Computed values

Compound & Symmetry & Case & experiment & Theory & Remark & Result \\
\hline
Al$_2$CO & P$\bar{4}$m2, tetragonal & - & - & DD-r²SCANH & - & calculated min. direct gap 2.907 eV \\
Sr2Mg2PdPtSi4 & C222 & - & - & PET-OMat-S (machine-learned potential) & - & mean atomic volume 19.8 A^3/atom \\
ZrRuBr$_6$ & P31m, trigonal & lattice fixed to that of ZrRuI$_6$ & - & LDA & - & calculated min. direct gap 1.295 eV \\
Sc$_2$InAlN$_4$ & C2/m, monoclinic & ε_[100] = -2.4%, uniaxial & - & BEEF-vdW & - & mean atomic volume 11.0 A^3/atom \\
TiSn$_2$Se$_6$ & C2/m, monoclinic & ε_[010] = -2.4%, uniaxial & - & rVV10 & - & mean atomic volume 25.6 A^3/atom \\
Al$_2$STe$_2$ & Imm2, orthorhombic & - & - & WC & without LO-TO splitting & highest optical phonon frequency at Γ 463 1/cm \\
NbW$_5$ & P$\bar{3}$m1, trigonal & - & - & r2SCAN & - & density of electronic states g(E) within roughly 0.2 eV on either side of the Fermi level 0.345 states/eV per atom; direction-averaged Drude plasma frequency 7.181 eV; ħω_p,ab 7.208 eV; ħω_p,c 7.124 eV; direction-averaged ρλ 9.426 10⁻¹⁶ Ω m²; basal-plane resistivity scaling figure of merit (ρ$_{0λ}$) 9.448 10⁻¹⁶ Ω m² \\
Na2CuSiS2Se2 & Fmm2 & - & - & HSE06 & without LO-TO splitting & highest optical phonon frequency at Γ 534 1/cm \\
rock-salt CaO & Fm-3m & -1.6% biaxial strain in the (111) plane & unstrained CaO (Fm-3m): volume 13.97 Å³/atom (293 K, diffraction) & SevenNet-l3i5 (machine-learned potential) & - & mean atomic volume 13.9 A^3/atom \\
WTiN & P2/m, monoclinic & - & - & PBEsol & - & mean atomic volume 11.9 A^3/atom \\
Hf2PdAl3 & R-3m & on the lattice of Hf2NiAl3 & - & M06-SX & - & density of electronic states g(E) within roughly 0.2 eV on either side of the Fermi level 0.412 states/eV per atom \\
Ba2Zn2SiSn & P-6m2 & - & - & r2SCAN & - & lattice parameter a 4.525 angstrom; c 9.948 angstrom; mass density 5.197 g cm⁻³; average distance from each atom to its closest neighbor 2.919 angstrom \\